Calculated properties

AlPO4 (I-4)
functional: r²SCAN
atomic volume: 15 Å³/atom
observed: volume = 12.94 Å³/atom (diffraction)

tetragonal CsPbCl2Br (No. 123)
functional: PBEsol
atomic volume: 37 Å³/atom